Ta3AlC2 (P63/mmc), -1.5% biaxial strain in the (10-10) plane
functional: DFT (PBEsol)
unit-cell parameter c: 18.86 Å
ρ: 12.85 g/cm³
average nearest-neighbor distance: 2.272 Å
shortest Al nearest-neighbour distance: 2.801 Å
distance from Al to its farthest first-shell neighbor: 3.085 Å
lattice strain Δd/d0 of the (10-10) planes: 0.901 %
observed: unstrained Ta3AlC2 (P63/mmc): a = 3.1, c = 19.2 Å (293 K, diffraction), density 12.2 g/cm³ (theoretical density from lattice parameters)